According to HSE06 hybrid DFT, ZnInAlO4 (R3m) has a theoretical VBM–CBM gap of 3.45 eV.

At the GGA-PBE level, Cd substituting for Lu in LuF3 (P-3m1) (under +1.2% of biaxial strain in the (0001) plane, 1 in 9) shows a unit cell dimension a of 3.919 Å, a lattice parameter c of 4.258 Å, a doped-site bond distance d_avg, averaged over the 8 nearest neighbours of 2.354 Å and a relative variation of the volume per atom of 0.314 %.

According to SevenNet-l3i5 (machine-learned potential), a (112̄0)-oriented surface of iron palladium (FePd) (R3̄m, rhombohedral) (slab thickness = 6.7 Å) has a surface energy per unit area of 1.56 J/m².

At the r2SCAN meta-GGA level, Ga substituting for Mg (site 2 of 2) in CdMg3O4 (P-4m2) (1 in 12) shows a substitution energy of 2.23 eV.

At the GGA-PBE level, ordered Hf₀.₅Zr₀.₅N (P6̄m2, hexagonal) (remark: doubtful: the average over energy may be far from the value at the Fermi level itself, and can even change the other way) shows a DOS within ~0.4 eV of EF of 0.257 states/eV per atom.

According to HSEsol, the (110) surface of alpha-SnS (Pnma) (7.6 Å film) has a theoretical VBM–CBM gap of 1.58 eV. In the lab, bulk SnS (Pnma) shows a band gap of 1.06 eV (single crystal, 300 K, indirect, XPS and IPES).

According to r2SCAN meta-GGA, TiMoN₂ (P3m1, trigonal) (remark: doubtful) has a maximum site-projected spin moment of 0.483 μB.

According to rSCAN, the (100) surface of Ti2SiGe (Pmn21) (7.3 Å film) (remark: doubtful: it includes the strain energy of another functional's geometry) has a surface energy per unit area of 1.75 J/m².

According to HSE06@PBE, GaAlO3 (R-3) has a theoretical VBM–CBM gap of 5.47 eV. When GaAlO3 (alloy, R-3c) is measured, the band gap is 6.45 eV (film, XPS energy-loss onset).

At the SevenNet-0+D3(BJ) (machine-learned potential) level, LaYZr2O7 (Imma) (remark: doubtful: the cell and its end members may not have kept one structure) shows an energy of mixing ΔE_mix (reference states: La₂Zr₂O₇ and Y₂Zr₂O₇, both in space group Fd3̄m) of 4.314 meV per atom.

According to SevenNet-0 (machine-learned potential), C14 CaMg₂ has a ΔHf of -0.11 eV per atom. In experiments on it, the formation enthalpy is -40.18 kJ/mol, or -0.1388 eV/atom (calorimetry).

According to PBE+D3, ringwoodite (dimagnesium silicate) has an average volume per atom of 9.5 A^3/atom. When it is measured, the volume is 9.36 Å³/atom (diffraction).